First-principles data

At the DFT-PBEsol level, LiCaN [Pnma] (+1% biaxial strain in the (001) plane) shows a longest distance from Li to its first shell of neighbours of 2.162 Å and a strain normal to the (001) plane of -0.720 %.

According to r2SCAN+D3(BJ), GeSnSeTe [P-6m2] has an energy of formation of -0.14 eV per atom.

According to DFT-PBE, LuFe2O4 [C2/m] (+1% biaxial strain parallel to (001)) has a lattice constant a of 5.926 Å, a lattice constant b of 3.468 Å, a lattice constant c of 8.630 Å, a density of 6.779 g/cm³, a mean distance to the nearest neighbour of 2.006 Å and a shortest distance from Fe to its first shell of neighbours of 1.963 Å. In experiments on LuFe2O4 (C2/m), a = 5.956, b = 3.437, c = 8.643 Å (synchrotron X-ray and neutron powder diffraction, on the paper's own axes).

At the DFT-PBEsol level, cubic TiC ((111) plane strained biaxially by +3%, remaining dimensions unchanged) shows a density of states at the Fermi level of 0.163 states/eV per atom, an energy relative to the unstrained cell of 33.02 meV/atom and a mean in-plane stress, positive in tension of 16.92 GPa.

At the DFT-r2SCAN level, PbGeSiO6 [P2] shows a hole mass (harmonic mean over directions) of 2.910 m_e.

At the CHGNet 0.3.0+D3(BJ) (machine-learned potential) level, Bi2TeI [R-3m] (+1.5% biaxial strain parallel to (0001)) shows an energy relative to the unstrained cell of 0.726 meV/atom and a mean in-plane stress, positive in tension of 0.238 GPa.

According to PBE+U, FeNiV2O8 [C2/m] has an energy of formation of -1.86 eV per atom.

According to DFT-r2SCAN, Cs5NaSe3 [P-62m] (remark: doubtful: it includes the strain energy of another functional's geometry) has an energy of formation of -1.15 eV per atom.

At the DFT-HSE06 level, Cs2Ag2SiGeO6 [C2] shows a theoretical band gap of 2.94 eV.

According to optB88-vdW, WReS4 [P-6m2] (pressurized to 6 GPa) has a net moment of 0.00 μB per atom.

At the DFT-r2SCAN level, LiTaO3 [P4/mbm] shows a theoretical smallest direct gap of 3.243 eV. Experimentally, LiTaO3 (R3c) has a smallest direct gap of 4.9 eV (298 K).

At the PET-MAD-S 1.6+D3(BJ) (machine-learned potential) level, Ti2Sn3S10 [C2/m] (uniaxial strain ∥ [010]: +0.75%) shows a volume of 21.6 Å³ per atom.

At the PBE+D3(BJ) level, GaAl2As3 [I-4m2] shows a mean electron mass of 0.09 electron masses.

At the DFT (LDA) level, HfTiS4 [P-3m1] (+2% biaxial strain in the (0001) plane, other dimensions held) shows an energy relative to the unstrained cell of 7.527 meV/atom and a mean in-plane stress, positive in tension of 3.388 GPa.

At the DFT-PBE level, ZrHf3Si4 [Pmm2] (pressurized to 12 GPa) shows a lattice constant a of 3.822 Å, a lattice constant b of 7.599 Å, a lattice constant c of 4.467 Å, a density of 9.459 g/cm³, a mean distance to the nearest neighbour of 2.692 Å and a shortest distance from Si to its first shell of neighbours of 2.689 Å.

According to DFT-PBEsol, Li2CuBi [Fm-3m] has a density of states within about 0.2 eV of the Fermi level of 0.337 states/eV per atom, a mean Fermi velocity of 7.313 10⁵ m/s, an elastic constant C11 of 41.55 GPa, an elastic constant C12 of 48.79 GPa and an elastic constant C44 of 41.46 GPa.

At the SevenNet-0+D3(BJ) (machine-learned potential) level, Sc2AlN3 [I4/mmm] (+3% uniaxial strain along [110], other dimensions held) shows an energy relative to the unstrained cell of 11.80 meV/atom and a uniaxial stress, positive in tension of 11.22 GPa.

According to GFN1-xTB (tight binding), zinc-blende SiGe has a shear modulus (Hill average) of 38.83 GPa, a Young's modulus (Hill average) of 99.60 GPa, an elastic constant C11 of 114.0 GPa, an elastic constant C12 of 57.41 GPa and an elastic constant C44 of 48.00 GPa.

At the SevenNet-0 (machine-learned potential) level, NbMoRh6 [P-6m2] shows an energy of formation of -0.40 eV per atom.

At the DFT-PBE level, GeZr3O8 [Amm2] (remark: doubtful) shows a hole mass (harmonic mean over directions) of 1.837 m_e.

At the HSE06+D3(BJ) level, cubic CsPbCl3 [Pm-3m] shows a theoretical band gap of 2.91 eV.

At the PBE+D3 level, CsLiZnF4 [P4/mmm] (at 2 GPa) shows a mean electron mass of 0.53 electron masses.

At the PET-MAD-S 1.6 (machine-learned potential) level, Hf2Se3Te [P-3m1] (P-3m1 order with 12% unlike pairs) (remark: doubtful: it includes the strain energy of another functional's geometry) shows an energy of formation of -1.39 eV per atom.

According to DFT-PBEsol, Hf3ZrO8 [P1] (+1% biaxial strain parallel to (001)) has a volume of 11.1 Å³ per atom.

According to AM05, BiScO3 [P4mm] (at 5 GPa) (remark: doubtful: it includes the strain energy of another functional's geometry) has an enthalpy relative to the R3c structure of 104.5 meV/atom.

According to DFT-PBE, Mg2GeO4 [Fd-3m] has a mean electron mass of 0.33 electron masses.

At the Stillinger-Weber (force field) level, Zn5HgSe5Te [P3m1] shows an elastic constant C44 of 22.64 GPa.

At the SevenNet-l3i5 (machine-learned potential) level, ScInSi2O7 [C2] shows a shear modulus (Hill average) of 63.93 GPa and a Young's modulus (Hill average) of 168.3 GPa.

At the PBE0 level, BSb [Fmm2] shows a theoretical band gap of 0.00 eV.

At the HSE06@PBE level, Zn3S2Se [C222] shows a theoretical band gap of 1.97 eV.

At the GLLB-SC level, 3R-MoSSe shows a mean electron mass of 0.57 electron masses.

At the rSCAN level, tetragonal ZrO2 (pressurized to 8 GPa) shows a mean electron mass of 0.79 electron masses.